DFT results

| crystal | symmetry | case | observed | method | remark | result |
|---|---|---|---|---|---|---|
| Y2ZnFe3 | R-3m | - | - | MS1 | - | net magnetic moment μ 0.8 μ_B/atom |
| tetragonal BeZn3Te4 | P-4m2 | - | - | PET-OMAD-S (machine-learned potential) | - | average volume per atom 26 Å^3/atom |
| trigonal Ti3Nb3Al2C4 | P-3m1 | - | - | optB86b-vdW | - | calculated band gap Eg 0.0 eV |
| Al4PAs2Sb | I-42m | +1% uniaxial strain along [100] | - | r2SCAN | - | strain energy 0.585 meV atom⁻¹; uniaxial tensile stress (negative in compression) 0.801 GPa |
| C15 TaV2 | - | - | - | r2SCAN | - | formation energy -0.1 eV/atom |
| tetragonal ordered Mg0.5Zn0.5S | I-42d | - | - | PBEsol | - | minimum optical phonon frequency ω_min at the Γ point (imaginary modes negative) 97.03 cm-1; Tr(κL)/3 at 300 K 13.11 W/(m·K); basal-plane (⊥ c) lattice thermal conductivity at T = 300 K 13.04 W/(m·K); c-axis lattice thermal conductivity at 300 K 13.27 W/(m·K); average lattice thermal conductivity of the isotopically pure crystal at 300 K 13.50 W/(m·K) |
| Ruddlesden-Popper Sr2TiO4 | I4/mmm | +1.5% biaxial strain in the (110) plane, other dimensions held | unstrained Sr2TiO4 (I4/mmm): highest zone-centre phonon 578 cm⁻¹ (powder, Raman) | PBEsol | without LO-TO splitting | highest optical phonon frequency at Γ 531 cm-1 |
| cubic tantalum nitride | Pm-3m | same cell size and shape as WN | - | r2SCAN | - | average nearest-neighbor distance 2.050 Å; average distance from the Ta site to its 4 nearest neighbors 2.050 Å |
| Co4Ni | I4/m | - | - | PBEsol+DMFT | - | maximum long-time d-shell magnetic moment in the paramagnetic phase 0.885 μB; largest instantaneous d-electron local moment 1.647 μB; quasiparticle mass renormalization 2.452 |
| rhombohedral IGZO | R3m | P = 10 GPa | - | r2SCAN | - | minimum optical phonon frequency ω_min at the Γ point (imaginary modes negative) 87.89 cm-1; Tr(κL)/3 at 300 K 26.56 W/(m·K); basal-plane (⊥ c) lattice thermal conductivity at T = 300 K 31.21 W/(m·K); c-axis lattice thermal conductivity at 300 K 17.26 W/(m·K); average lattice thermal conductivity of the isotopically pure crystal at 300 K 27.34 W/(m·K) |
| cubic calcium hexafluorozirconate | Fm-3m | +2.4% equibiaxial strain in (001) | - | r2SCAN | - | strain energy 10.62 meV atom⁻¹; mean in-plane normal stress in the tension-positive convention 3.361 GPa |
| CdHg3Sb4As4 | R3m | - | - | HSE06 | - | calculated band gap Eg 0.0 eV |